First-principles data

Experimentally, MgWO4 (P2/c) has a bulk modulus of 160 GPa (wolframite, powder, high-pressure x-ray diffraction). PET-OMAD, Reuss's bound at 300 K, on a structure that the potential relaxed and DFT didn't predicts that wolframite-type MgWO4 (P2/c) has a bulk modulus of 133 GPa. As measured, PdH (Fm-3m) has a bulk modulus of 130 GPa (298 K, DAC XRD compression). HSE predicts that rock-salt palladium hydride has a bulk modulus of 188 GPa. Experimentally, YAl2 (Fd-3m) has a bulk modulus of 80 GPa. DFT-LDA predicts that cubic yttrium dialuminide (Fd-3m) has a bulk modulus of 89 GPa. In experiments on ZrB2 (P6/mmm), the bulk modulus is 218 GPa. BLYP predicts that AlB2-type zirconium diboride has a bulk modulus of 221 GPa.